First-principles data

| compound | space group | system | method | remark | result | experiment |
|---|---|---|---|---|---|---|
| tetragonal potassium metaniobate | - | (001) in-plane biaxial strain of +1.5% | LDA | - | total energy per atom referenced to zero strain 7.020 meV/atom; average in-plane stress (σ$_{xx}$ + σ$_{yy}$)/2 (tensile > 0) 6.216 GPa | - |
| hcp cobalt metal | P6$_3$/mmc | - | PET-OMat-S (machine-learned potential) | - | incompressibility 151 GPa | bulk modulus = 190.1 GPa (single crystal, from single-crystal elastic constants) |
| AuAg2Bi | P-6m2 | - | PBEsol+D3(BJ) | - | volume per atom 19.5 Å³ per atom | - |
| TaNbAsP | Cm | +2.4% axial strain along [010] at fixed cross-section | PBE | - | total energy per atom referenced to zero strain 8.155 meV/atom; axial stress under uniaxial loading (tensile positive) 6.735 GPa | - |
| HgLi$_5$ | P-6m2 | - | r²SCAN | - | theoretical density 3.142 g/cc; mean NN distance 2.981 Å; unit-cell parameter a 3.162 Å; lattice constant c 14.36 Å; average nearest-neighbor distance at the 12-coordinate Li site 3.098 Å | - |
| Pb$_2$BiTaO$_6$ | P4/mmm | - | PBEsol | - | electronic DOS in a window of about ±0.2 eV centered on the Fermi energy 0.165 states/eV per atom | - |
| In2GaAlSb4 | Cm | - | PET-MAD-S 1.6 (machine-learned potential) | - | formation energy from the elements -0.23 eV/atom | - |
| ordered Ge$_{0.5}$Si$_{0.5}$O$_2$ | Cmmm | (100) in-plane biaxial strain of -1% | PBEsol | - | lowest optical phonon frequency at Γ (imaginary shown as negative) 175.4 cm⁻¹; average high-frequency dielectric constant 3.826 | - |
| Ba$_2$ZrTiO$_6$ | Pmm2 | (010) in-plane biaxial strain of -0.5% | rigid-ion Morse (force field) | doubtful | volume per atom 13.8 Å³ per atom | - |
| cubic hafnium(IV) oxide | Fm-3m | - | PBE | - | calculated minimum vertical band gap 4.141 eV | HfO2 (phase not stated): smallest direct gap = 5.9 eV |
| ordered Sn$_{0.5}$Ge$_{0.5}$Se$_2$ | I-4 | (001) in-plane biaxial strain of -0.75% | PBE | - | ε$_{zz}$ (z normal to the (001) plane) 0.775 % | - |
| Sc$_2$ZrGeO$_7$ | Cmc2$_1$ | - | SevenNet-l3i5+D3(BJ) (machine-learned potential) | - | formation energy from the elements -2.83 eV/atom | - |
| orthorhombic LaBCO | - | +2% strain applied along the [001] axis | PBEsol | - | maximum first-shell bond length around lanthanum 2.502 Å | - |
| Ta$_3$Mo$_3$Si$_2$C$_4$ | P3m1 | - | PET-OMat-S (machine-learned potential) | - | volume per atom 12.4 Å³ per atom | - |
| alpha-trisilicon tetranitride | - | (10-10) in-plane biaxial strain of -1% | PBEsol | - | volume per atom 10.4 Å³ per atom | unstrained Si3N4 (P31c): volume = 10.49 Å³/atom (diffraction) |
| NbVO$_5$ | Cm | +2.4% (010) biaxial strain, out-of-plane dimension fixed | PBEsol | doubtful | average in-plane stress (σ$_{xx}$ + σ$_{yy}$)/2 (tensile > 0) 5.369 GPa | - |